DFT results

With GW (G0W0@LDA), we obtain for NaCl-type BrTl a calculated min. direct gap of 3.134 eV. As measured, BrTl (Pm-3m) has a smallest direct gap of 3.02 eV.

Calculations on GeSiO4 (P63) with HSE06@PBE yield a calculated min. direct gap of 6.366 eV.

With PW91, we obtain for CsNbO3 (Amm2) a calculated min. direct gap of 4.205 eV.

Calculations on Ga2TeSe (R3m) (+1.5% uniaxial strain along [1-100]) with PBE0@PBE (remark: doubtful: the step to a band edge, which was taken from another method's bands, may not hold here) yield a calculated min. direct gap of 0.940 eV. In experiments on GaTe0.5Se0.5 (alloy, monoclinic, C2/m), the band gap is 1.8 eV (nanostructure, photoluminescence).